Within GGA-PBEsol, antifluorite magnesium germanide (remark: doubtful: the gap is so narrow that the bands may be crossed or inverted) is found to have a calculated energy band gap of 0.08 eV. In the lab, it shows a band gap of 0.54 eV (antifluorite, 298 K).

BeZn2STe2 (space group P63mc) (+3% biaxial strain in the (11-20) plane, other dimensions held) was studied in HSE12s, where its calculated energy band gap equals 1.28 eV.

K3TaSeTe3 (space group R3m, No. 160) (under uniaxial strain of +0.8% in the [1-100] direction) was studied in revTPSS, where its calculated energy band gap equals 1.47 eV.

In2GaAsSb2 (space group P-4m2, No. 115) (pressurized to 8 GPa) was studied in GGA-PBEsol (remark: doubtful: the gap is so narrow that the bands may be crossed or inverted), where its calculated energy band gap equals 0.05 eV.

Within HSE, Mg3Sc4Al (space group P4/mmm, No. 123) is found to have a calculated energy band gap of 0.00 eV.

Nb4ZnAlC2 (space group P-6m2, No. 187) was studied in GGA-PBEsol, where its calculated energy band gap equals 0.00 eV.

Cs3CuF6 (space group P-1, No. 2) was studied in PBEsol+DMFT, where its calculated energy band gap equals 4.39 eV.

Within PBE0, AgCd2InS4 (space group I-42m) (at 1.5 GPa) is found to have a calculated energy band gap of 2.47 eV.

zincblende zinc sulfide (space group F-43m, No. 216) (ε_biax = +1% in the (111) plane, all other strains zero) was studied in HSE, where its calculated energy band gap equals 3.26 eV. When unstrained ZnS (zincblende, F-43m) is measured, the band gap is 3.54 eV (300 K, direct).

Within HSE, NbCoSi (space group F-43m) (+4.5% uniaxial strain along [111]) is found to have a calculated energy band gap of 1.50 eV.

Within HSEsol, gallium niobate (GaNbO4) (space group I-4, No. 82) is found to have a calculated energy band gap of 6.63 eV.

ScAgTiS4 (space group Imma) was studied in TASK, where its calculated energy band gap equals 0.31 eV.

Within HISS, MgLiAgTiSe4 (space group I-4) is found to have a calculated energy band gap of 2.63 eV.

TaNbSi2C4 (space group P3m1, No. 156) (ε_biax = -4.5% in the (10-10) plane, all other strains zero) was studied in HSE12s, where its calculated energy band gap equals 0.00 eV.

Within HSE, SrSiN2 (space group I-42d) is found to have a calculated energy band gap of 4.65 eV. Experimentally, SrSiN2 (P21/c) has a band gap of 4.2 eV (powder, diffuse reflectance).

Within HSE, bismuth sulfide (Bi2S3) (space group R-3c, No. 167) is found to have a calculated energy band gap of 1.50 eV. Experimentally, Bi2S3 (Pnma) has a band gap of 1.3 eV (direct).

Ga3PAsSb (space group Cm) (on the lattice of In3PAsSb) was studied in SOGGA, where its calculated energy band gap equals 0.00 eV.

Within optPBE-vdW, tantalum pentoxide (Ta2O5) (space group Cmmm, No. 65) (pressurized to 9 GPa) is found to have a calculated energy band gap of 2.28 eV. Experimentally, Ta2O5 (phase not stated) at ambient pressure has a band gap of 3.9 eV.

Within LDA, Y2CoAl3 (space group Cm, No. 8) is found to have a calculated energy band gap of 0.00 eV.

Within HSE, tungsten mononitride (WN) (space group Pm-3m, No. 221) ((001) plane strained biaxially by +1%) is found to have a calculated energy band gap of 0.00 eV.

Within WC, Cu2SiS3 (space group Imm2, No. 44) is found to have a calculated energy band gap of 0.23 eV. When Cu2SiS3 (Cc) is measured, the band gap is 2.56 eV (powder).

Within rVV10, H3F2 (space group P1, No. 1) (pressurized to 3 GPa) is found to have a calculated energy band gap of 8.24 eV.

Within HSE, Ni8Sn (space group I4/mmm) (-3% biaxial strain in the (001) plane) is found to have a calculated energy band gap of 0.00 eV.

MgCu2GeTe4 (space group I-42m) (at 8 GPa) was studied in HSE, where its calculated energy band gap equals 1.06 eV.